Computed values

VRb2I3F [Immm], on the lattice of K2VI3F by r²SCAN -> maximum atom-resolved spin moment 2.405 μ_B
inverse Heusler GaCoTi2 by HSEsol (remark: doubtful) -> maximum atom-resolved spin moment 1.470 μ_B
Mg2NiO3 [Immm], -0.5% uniaxial strain along [100] by PBEsol+U -> maximum atom-resolved spin moment 1.748 μ_B, ΔE vs. the undeformed cell 0.221 meV per atom, uniaxial stress (tension positive) -1.576 GPa
Ir2AsPO8 [Imm2] by HSE -> maximum atom-resolved spin moment 0.000 μ_B
Fr2MoOCl5 [I4mm] by TPSS -> maximum atom-resolved spin moment 0.833 μ_B
bismuth iron oxide [R-3c] by HSE -> maximum atom-resolved spin moment 4.248 μ_B [measured: BiFeO3 (rhombohedrally distorted perovskite, R3c): ordered moment = 4.11 μB (single crystal, for Fe)]
PdNiMnSe6 [P312] by HISS (remark: not the ground state) -> maximum atom-resolved spin moment 3.850 μ_B
CoLaP [I4_1md], on the lattice of LaRhP by HSE -> maximum atom-resolved spin moment 1.690 μ_B
MgVO3 [Cmcm], +1.6% biaxial strain in the (100) plane, other dimensions held by HISS -> maximum atom-resolved spin moment 0.788 μ_B, ΔE vs. the undeformed cell 6.842 meV per atom, half-trace of the in-plane stress tensor (compression negative) 4.836 GPa
Mn2SnS6 [P-3m1], on the lattice of TiMn2S6 by r²SCAN -> maximum atom-resolved spin moment 3.186 μ_B
NiNa2O2 [P-3m1] by PBEsol+U -> maximum atom-resolved spin moment 1.732 μ_B
CuMoFr2I6 [Fm-3m], at 1 GPa by BEEF-vdW (remark: not the ground state) -> maximum atom-resolved spin moment 2.524 μ_B
vanadium(IV) telluride [P-3m1], +2.4% shear strain between [1-100] and [0001] by HISS -> maximum atom-resolved spin moment 2.043 μ_B
VMoTe4 [P-6m2], -4.5% uniaxial strain along [1-100] by DFT-LDA -> maximum atom-resolved spin moment 1.162 μ_B
AuCrTe4 [P2/m] by HSE (remark: not the ground state) -> maximum atom-resolved spin moment 3.396 μ_B
MgLa2VO6 [R-3] by r2SCAN+D3(BJ) -> maximum atom-resolved spin moment 0.828 μ_B
AlCoMn2 [F-43m] by PBEsol+SOC -> maximum atom-resolved spin moment 3.056 μ_B, maximum absolute local orbital moment 0.061 μ_B